Computed values

[MACE-MPA-0 (machine-learned potential)] tetragonal Pb4CdS3Se2 (space group I4mm, No. 107), ε_biax = +0.75% in the (110) plane: volume = 27.6 Å³/atom
[LDA] monoclinic PZT 50/50 (space group Cm, No. 8): formation energy per atom = -2.65 eV/atom
[r2SCAN] YGaV2O8 (space group I-4), on the lattice of YScV2O8: mean NN distance = 1.819 Å, avg. NN distance at the Ga site (8 neighbors) = 2.229 Å
[r2SCAN] hexagonal Hf4ZnAlO2 (space group P-6m2, No. 187): crystal density = 11.33 g/cm^3, mean NN distance = 2.448 Å, unit-cell edge length a = 3.082 Å, cell parameter along the c axis = 14.93 Å, avg. NN distance at the O site (6 neighbors) = 2.304 Å
[HSE12s] tetragonal MgAl8 (space group I4/mmm, No. 139): theoretical band gap = 0.00 eV
[r2SCAN] Zn4Se2STe (space group Pm): harmonic average of the effective mass of holes over crystal directions = 0.314 m_e, highest zone-center phonon frequency of the computed cell = 288.5 1/cm
[r2SCAN] bcc copper: volume = 11.5 Å³/atom [expt.: Cu (Fm-3m): volume 11.49 Å³/atom (180 K, diffraction)]
[r2SCAN] Zr6Mn2FeRh3 (space group Cmmm): N(E) within ~0.4 eV of EF = 0.527 states/eV per atom, highest zone-center phonon frequency of the computed cell = 266.1 1/cm
[PET-MAD-S 1.6 (machine-learned potential)] cubic LiCu3TiS4 (space group P-43m, No. 215): lowest Γ-point phonon frequency excluding acoustic modes (imaginary reported as negative) = 80.10 1/cm
[r2SCAN+D3(BJ)-ATM] monoclinic CaNbSbO6 (space group Cm, No. 8) (remark: doubtful: it includes the strain energy of another functional's geometry): mixing enthalpy with respect to C2/m CaNb2O6 and C2/m CaSb2O6 = 20.42 meV atom⁻¹
[HISS] tetragonal NbPd2Al (space group P4/mmm, No. 123), pressure: 4 GPa (remark: without LO-TO splitting): ω_max(Γ) = 321 1/cm
[PBEsol] monoclinic Ra4Sr2Se5S (space group C2/m, No. 12): G_VRH = 22.59 GPa, E_Hill = 57.02 GPa, highest zone-center phonon frequency of the computed cell = 184.8 1/cm, mixing enthalpy with respect to Immm Ra2SrS3 and Immm Ra2SrSe3 = 3.641 meV atom⁻¹, VRH Poisson's ratio = 0.262, longitudinal sound velocity vl (polycrystalline) = 3.431 km/s
[PBEsol] trigonal Fe2AlSi2 (space group P-3m1, No. 164): N(E) within ~0.2 eV of EF = 0.870 states/eV per atom, G_VRH = 89.97 GPa, E_Hill = 233.5 GPa, elastic stiffness constant C11 = 326.6 GPa, elastic stiffness constant C12 = 121.1 GPa, elastic stiffness constant C13 = 97.05 GPa
[r2SCAN] Na2Mg2SbP (space group P4mm), 1 + 1 superlattice: crystal density = 2.827 g/cm^3, mean NN distance = 2.806 Å, unit-cell edge length a = 4.465 Å, cell parameter along the c axis = 7.287 Å, Sb–neighbour distance averaged over the 9 closest atoms = 3.087 Å, P–neighbour distance averaged over the 9 closest atoms = 2.991 Å
[HSE06] tetragonal TiSi4C5 (space group I-4, No. 82), +3.6% (001) biaxial strain, out-of-plane dimension fixed: theoretical direct band gap = 2.907 eV
[RPA@r2SCAN] cubic MgAuIn (space group F-43m, No. 216): formation energy per atom = -0.38 eV/atom
[r2SCAN] A15 Nb3Bi: N(E) within ~0.4 eV of EF = 0.573 states/eV per atom, highest zone-center phonon frequency of the computed cell = 209.3 1/cm
[PET-OMAD-S (machine-learned potential)] Mo2AsP (space group Pmc21) (remark: without LO-TO splitting): ω_max(Γ) = 379 1/cm
[vdW-DF3-opt1] monoclinic PtCuZn4 (space group C2/m, No. 12): N(E) within ~0.2 eV of EF = 0.298 states/eV per atom
[HSE06] trigonal Ga3AlP2Sb2 (space group P3m1, No. 156): θD from the mean sound velocity = 338.3 K
[evGW0@PBEsol] cubic barium aluminum tantalate (space group Fm-3m, No. 225), pressure: 15 GPa: theoretical band gap = 5.66 eV
[r2SCAN+D3(BJ)] rhombohedral Rb3NbSe3Te (space group R3m, No. 160): formation energy per atom = -1.23 eV/atom
[AM05] tetragonal ZrTiNbAu (space group P4mm, No. 99): N(E) within ~0.2 eV of EF = 1.065 states/eV per atom
[HSE06] Cs2Ge2TeSeS4 (space group P1) (remark: doubtful: it includes the strain energy of another functional's geometry): mixing enthalpy with respect to P1 CsGeTeS2 and P1 CsGeSeS2 = -2.806 meV atom⁻¹
[HSE06] Zn3Si5 (space group R-3m), on the lattice of Zn3Ga5: theoretical band gap = 0.00 eV
[PBEsol] orthorhombic RuSbAs (space group Pmn21, No. 31), same cell size and shape as NiSbAs: lowest Γ-point phonon frequency excluding acoustic modes (imaginary reported as negative) = 66.05 1/cm
[r2SCAN+D3(BJ)] triclinic PN2F5 (space group P1, No. 1), pressure: 1.5 GPa: volume = 13.8 Å³/atom
[GFN1-xTB (tight binding)] In3Al2P3As2 (space group R3m) (remark: without LO-TO splitting): ω_max(Γ) = 398 1/cm
[SCAN+rVV10] orthorhombic NbV2Mn3Al6 (space group Imm2, No. 44): mixing enthalpy with respect to F-43m VMnAl2 and F-43m NbMnAl2 = 4.117 meV atom⁻¹
[BLYP] tetragonal Ca2AuPd (space group P4/mmm, No. 123): lowest Γ-point phonon frequency excluding acoustic modes (imaginary reported as negative) = 44.55 1/cm
[PET-MAD-S 1.6 (machine-learned potential)] Al2SiS (space group I-42d), +2% uniaxial strain along [100]: elastic strain energy = 1.436 meV atom⁻¹, uniaxial stress (+ tensile, − compressive) = 1.133 GPa
[PBEsol] tetragonal RuPtAl2 (space group P4/mmm, No. 123) (remark: without LO-TO splitting): ω_max(Γ) = 337 1/cm